Calculated properties

According to PBE0, GeSnO₄ in F4̄3m has a theoretical band-gap energy of 4.64 eV.

At the r2SCAN level, Ca₂SrF₆ in P3̄m1 shows a harmonic mean of the directional hole effective masses of 2.516 m₀.

According to GFN1-xTB (tight binding), beta-silicon nitride (biaxially strained by -1.2% in the (0001) plane) has a volume of 11.1 Å3/atom. Experiment gives unstrained Si3N4 (P63/m) a volume of 10.40 Å³/atom (295 K, diffraction).

According to PET-OMAD-S (machine-learned potential), Nb₄C₃Si in P6₃/mmc has a volume of 12.4 Å3/atom.